formula, symmetry, case, experiment, theory, remark, calculated E_gap [eV]
Li2NbTaO6 (lithium niobium tantalum oxide), R3, -, -, HSE06@PBE, -, 6.00
Mg2Si (magnesium silicide), Fm-3m, -, "band gap 0.77 eV (antifluorite, 0 K)", GW (G₀W₀@PBE), -, 0.60
B20 RuSi, -, -, band gap 0.31 eV (activated resistivity), GW (G₀W₀@PBE), "doubtful: the step to a band edge, which was taken from another method's bands, may not hold here", 0.32
antiperovskite Ca3PbO, Pm-3m, "+2% uniaxial strain along [110], other dimensions held", -, LDA, -, 0.00